First-principles data

At the MACE-MPA-0 (machine-learned potential) level, TaV2MoCN3 (space group P3m1) (-1.2% biaxial strain in the (0001) plane) shows an energy difference ΔE with respect to the unstrained lattice of 5.555 meV per atom and a ⟨σ∥⟩ (tension positive) of -7.707 GPa. According to PET-OMAD-S (machine-learned potential), Ag2CuIn (space group Pmn21) has a shear modulus (VRH average) of 25.54 GPa, a VRH Young's modulus of 70.74 GPa, a Poisson's ratio (Voigt–Reuss–Hill average) of 0.385, a longitudinal wave velocity of the polycrystalline aggregate of 3.691 km/s, a polycrystalline transverse sound velocity of 1.597 km/s and a θD from elastic constants of 211.7 K. According to PET-OMat-S (machine-learned potential), orthorhombic Ti2NbCo2Al3 (space group Pmm2, #25) (-1.2% uniaxial strain along [100]) has an energy difference ΔE with respect to the unstrained lattice of 0.621 meV per atom and an axial stress under uniaxial loading (tensile positive) of -1.125 GPa. At the DFT-r2SCAN level, monoclinic Ti3CrCN3 (space group Cm, #8) shows a D(E) averaged from about 0.2 eV below to about 0.2 eV above EF of 0.296 states/eV per atom, a spin polarization near EF of -35.55 % and a largest atomic spin magnetic moment of 2.076 μ_B. At the vdW-DF-C09 level, trigonal Hf3Mo3C2N4 (space group P-3m1, #164) shows a D(E) averaged from about 0.4 eV below to about 0.4 eV above EF of 0.447 states/eV per atom. According to rSCAN, rhombohedral alumina (space group R-3, #148) has an energy difference ΔE with respect to the Cmc21 phase of -20.94 meV per atom. According to PBE+U, hexagonal InMnO3 (space group P6_3/mmc, #194) (remark: not the ground state) has a net spin moment of 0.80 μ_B/atom. According to DFT (LDA), monoclinic AlIn3P4 (space group Cm, #8) has an electron band mass of 0.11 m_0. At the PBE+D3(BJ) level, rhombohedral LiBiBr4 (space group R-3m, #166) shows a lowest zone-center optical phonon frequency (negative if imaginary) of 18.74 1/cm. At the rev-vdW-DF2 level, hexagonal Sn2SeTe3 (space group P-6m2, #187) shows a D(E) averaged from about 0.4 eV below to about 0.4 eV above EF of 0.542 states/eV per atom. At the DFT-PBEsol level, Sc5Al2Sb7 (space group C2/m) shows a D(E) averaged from about 0.4 eV below to about 0.4 eV above EF of 0.370 states/eV per atom. According to DFT (LDA), orthorhombic Mg4H7F (space group Amm2, #38) (remark: doubtful: it includes the strain energy of another functional's geometry) has an E_f of -0.73 eV per atom. According to MACE-MPA-0 (machine-learned potential), rhombohedral PtCoOSe (space group R3m, #160) (+0.75% uniaxial strain along [1-100]) (remark: doubtful: it relaxed to a cell whose proportions differ from the given one's by over 8%) has an energy difference ΔE with respect to the unstrained lattice of -0.042 meV per atom and an axial stress under uniaxial loading (tensile positive) of -0.099 GPa. At the DFT-PBEsol level, rhombohedral octalithium plumbate (space group R-3, #148) (-2% biaxial strain in the (11-20) plane) shows an energy difference ΔE with respect to the unstrained lattice of 4.463 meV per atom and a ⟨σ∥⟩ (tension positive) of -3.507 GPa. In experiments on In0.75Ga0.25P (P63mc), the band gap is 1.6 eV (nanostructure, 10 K, photoluminescence assigned to band-to-band emission). At the DFT-r2SCAN level, rhombohedral In3GaP4 (space group R3m, #160) shows a calculated Eg (direct) of 0.895 eV. According to optB88-vdW, half-Heusler yttrium platinum antimonide has a lowest zone-center optical phonon frequency (negative if imaginary) of 124.1 1/cm.